| Compound | Space group | System | observed | Method | Remark | Result |
|---|---|---|---|---|---|---|
| Ba$_2$In$_2$O$_5$ | P4/mmm, no. 123 | - | - | PBEsol | without LO-TO splitting | top zone-centre optical mode 703 cm^-1 |
| VFe$_4$AlSi$_2$ | R$\bar{3}$m, no. 166 | biaxially strained by -2.25% in the (10$\bar{1}$0) plane, cell otherwise fixed | - | HSE06 | - | calculated energy band gap 1.43 eV |
| TlVF$_6$ | R$\bar{3}$m, no. 166 | - | - | HSE06 | - | ΔE$_f$ -2.67 eV/atom |
| Sc$_3$HfAl$_2$Rh$_6$ | Immm, no. 71 | - | - | r²SCAN | - | bulk elastic modulus 175 GPa |
| Sr$_2$OS | R$\bar{3}$m, no. 166 | - | - | LAK | - | ΔE$_f$ -2.64 eV/atom |
| SnBeSeTe | P6$_3$mc, no. 186 | - | - | r²SCAN+rVV10 | without LO-TO splitting | top zone-centre optical mode 461 cm^-1 |
| Ag$_2$InGaTe$_4$ | I$\bar{4}$, no. 82 | at p = 4 GPa | AgGa0.5In0.5Te2 (alloy, I-42d): band gap 1.16 eV (film, 295 K, optical absorption edge) | r²SCAN | - | calculated minimum direct energy gap 0.896 eV |
| AgPN$_2$ | I$\bar{4}$2d, no. 122 | at p = 4 GPa | - | mBJ | - | calculated energy band gap 3.02 eV |
| Zn$_4$Mg$_2$Se$_4$TeS | Cm, no. 8 | - | - | HSE06 | - | ΔE$_f$ -0.97 eV/atom |
| Cu$_2$CdGeSeTe$_3$ | Cm, no. 8 | biaxially strained by +1.5% in the (001) plane, cell otherwise fixed | - | r²SCAN | doubtful: the gap is so narrow that the bands may be crossed or inverted | calculated energy band gap 0.06 eV |
| Nb$_2$Mo$_4$IrAl | Pm, no. 6 | - | - | TPSS | doubtful: it includes the strain energy of another functional's geometry | ΔE$_f$ -0.21 eV/atom |
| Ag$_2$HgGeSe$_4$ | I$\bar{4}$, no. 82 | - | - | HSE06 | - | average volume per atom 26.8 Å³/atom |
| PbCdS$_2$ | Pmn2$_1$, no. 31 | at p = 1 GPa | - | r²SCAN | - | calculated density 6.789 g/cm³; mean distance to the closest neighbouring atom 2.634 Å; mean distance between the cadmium site and the 3 closest atoms 2.726 Å |
| AgCuCdSiTe4 | I-4 | +2% biaxial strain in the (110) plane, other dimensions held | - | HSE06 | without LO-TO splitting | top zone-centre optical mode 348 cm^-1 |
| Cu$_2$HgPbS$_4$ | I$\bar{4}$2m, no. 121 | +2% equibiaxial strain in (001) | - | r²SCAN | - | min. optical phonon freq. at Γ (imag. as negative) 45.13 cm^-1 |
| Y2AgCu | P4/mmm | - | - | PET-MAD-S 1.6 (machine-learned potential) | - | average volume per atom 22.4 Å³/atom |
| Al3W2V | P4/mmm | on the lattice of Ta3W2V | - | r²SCAN | - | electronic DOS in a window of about ±0.2 eV centered on the Fermi energy 0.743 states/eV per atom; spin polarization near the Fermi level 19.31 %; largest local spin magnetic moment μ$_{spin}$ 2.882 μB |
| In3B4P4As3 | R3m | - | - | HSE06 | - | average volume per atom 17.3 Å³/atom |
| MgPbP2O8 | C2/m | - | - | PBEsol | - | bulk elastic modulus 75 GPa |
| tetragonal rutile SnO$_2$ | - | +1.6% strain along [110], no Poisson relaxation | - | AM05 | - | strain energy per atom 3.226 meV per atom; longitudinal stress in uniaxial tension (+) or compression (−) 5.651 GPa |
| NaBiTi2O6 | R3 | on the lattice of NaBiHf2O6 | unstrained Bi0.5Na0.5TiO3 (rhombohedral perovskite, R3c): band gap 3.07 eV (powder, UV-vis absorption) | WC | - | calculated minimum direct energy gap 2.830 eV |
| BaAuSnGe2 | I4mm | - | - | PBEsol | - | ΔE$_f$ -0.53 eV/atom |
| CaMg$_2$AsP | P$\bar{3}$m1, no. 164 | 2/2 superlattice | - | PBEsol+D3(BJ) | doubtful: it includes the strain energy of another functional's geometry | ΔE$_f$ -0.96 eV/atom |
| MnIn | P6/mmm, no. 191 | uniaxially strained by -2% along [11$\bar{2}$0] | - | r²SCAN | - | net magnetization 1.83 μB per atom |
| gahnite (ZnAl$_2$O$_4$) | - | -1.5% equibiaxial strain in (001) | - | HSE06 | - | calculated energy band gap 6.09 eV |
| stannite-type Cu$_2$ZnSnSe$_4$ | - | +2% equibiaxial strain in (110) | unstrained Cu2ZnSnSe4 (I-42m): volume 22.93 Å³/atom (diffraction) | r²SCAN+D3(BJ) | - | average volume per atom 23.2 Å³/atom |
| MgCd4O5 | I-4 | -0.75% uniaxial strain along [001] | - | PBEsol | - | strain energy per atom 0.074 meV per atom; longitudinal stress in uniaxial tension (+) or compression (−) -0.203 GPa |
| In$_4$BAs$_2$PSb$_2$ | Cm, no. 8 | - | - | HSEsol | - | m$_h$* (harmonic average over directions) 0.092 m0; formation energy referenced to the Cm phases of In$_4$BAs$_3$Sb$_2$ and In$_4$BP$_3$Sb$_2$ 4.582 meV per atom |
| CsKNa2Te2 | P-3m1 | - | - | r²SCAN-L | - | m$_h$* (harmonic average over directions) 0.776 m0 |
| Fe$_4$BiAs | Imma, no. 74 | - | - | PET-OMat-S (machine-learned potential) | - | ΔE$_f$ 0.19 eV/atom |
| BaPb$_3$S$_4$ | Cmmm, no. 65 | uniaxially strained by -0.8% along [010] | - | GLLB-SC | - | calculated minimum direct energy gap 1.833 eV |
| Cd$_4$ZnSTe$_4$ | Cm, no. 8 | - | - | r²SCAN | - | a 14.81 Å; b-axis length 4.476 Å; cell parameter along the c axis 10.93 Å; calculated density 5.561 g/cm³; mean distance to the closest neighbouring atom 2.649 Å; ∠(a, c) of the conventional cell 119.3 deg |